HSE predicts that GeHfO₃ in R3m has a V/N of 13.9 Å3/atom.
HSE gives the Fr-Cu-Ag-Bi compound Fr₃CuAg₂Bi₂ in C2/m (with the lattice vectors of Fr₃CuAg₂Sb₂) a theoretical lowest direct band-gap energy E_dir of 1.719 eV.
r²SCAN gives the Gd-Ag-In compound Gd₂Ag₂In in P4/mbm an elastic stiffness constant C13 of 60.61 GPa, an elastic stiffness constant C33 of 84.10 GPa, an elastic stiffness constant C44 of 41.58 GPa, a largest single-site spin moment (m_max) of 7.247 μ_B, a ν_H of 0.318 and a longitudinal wave velocity of the polycrystalline aggregate of 3.529 km/s.
r²SCAN+SOC gives the Mg-Ti-Ag compound MgTiAg₄ in Cmmm (-0.75% [100] uniaxial strain) a density of states within about 0.2 eV of the Fermi energy of 0.433 states/eV per atom.
HSE gives the copper mercury aluminum selenide CuHg₂AlSe₄ in Cm (+2% [001] uniaxial strain, lateral dimensions fixed) a theoretical lowest direct band-gap energy E_dir of 0.591 eV.
GGA-PBEsol predicts that Cs2MnF4 in Fmmm has a V/N of 19.4 Å3/atom.
GGA-PBEsol gives the Pd-Cu compound PdCu₈ in I4/mmm (-1.2% [001] uniaxial strain) (remark: doubtful: the k-mesh, or the interpolation on it, may be too coarse) a density of states within about 0.2 eV of the Fermi energy of 0.304 states/eV per atom.
HSE gives the titanium niobium antimonide TiNbSb in P4/nmm (remark: without LO-TO splitting) a top zone-centre optical mode of 285 cm^-1.
DFT-LDA gives the Ag-Zn compound AgZn₅ in Cmmm a density of states within about 0.2 eV of the Fermi energy of 0.247 states/eV per atom, a G_VRH of 28.54 GPa, a Young's modulus E in the Hill approximation of 79.47 GPa, a ΔE (vs. P6̄2m phase) of 56.10 meV per atom, a ν_H of 0.392 and a longitudinal wave velocity of the polycrystalline aggregate of 4.229 km/s.
HSE06+D3 predicts that C₈H₁₀ in Pbca ((100) in-plane biaxial strain of -1.5%) (remark: doubtful: two programs disagree under rVV10) has a V/N of 9.3 Å3/atom. Experiment gives unstrained C8H10 (Pbca) a volume of 9.77 Å³/atom (150 K, diffraction).
HSE06@PBE predicts that the barium cadmium nitride Ba₂CdN₂ in I4/mmm has a theoretical lowest direct band-gap energy E_dir of 1.219 eV.
r²SCAN+rVV10 gives Si₂Se₃ in P3̄1m an enthalpy of formation of -0.26 eV/atom.
rev-vdW-DF2 predicts that Zr4S2Se5Te in P3m1 (+1.5% biaxial strain in the (0001) plane, other dimensions held) (remark: doubtful) has a density of states within about 0.4 eV of the Fermi energy of 0.249 states/eV per atom.
GGA-PBEsol gives CaCu4Sb2 in P42/mnm a V/N of 17.5 Å3/atom.
HSE gives BaCaHf2O6 in Fm-3m (on the lattice of BaSrHf2O6) (remark: doubtful) a hole effective mass m_h* harmonically averaged over directions of 1.243 m0.
r²SCAN predicts that the potassium magnesium fluoride K₃Mg₂F₇ in I4/mmm ((001) in-plane biaxial strain of -2%) has a hole effective mass m_h* harmonically averaged over directions of 3.446 m0, a strain energy of 5.938 meV per atom and an average in-plane stress (σ_xx + σ_yy)/2 (tensile > 0) of -3.171 GPa.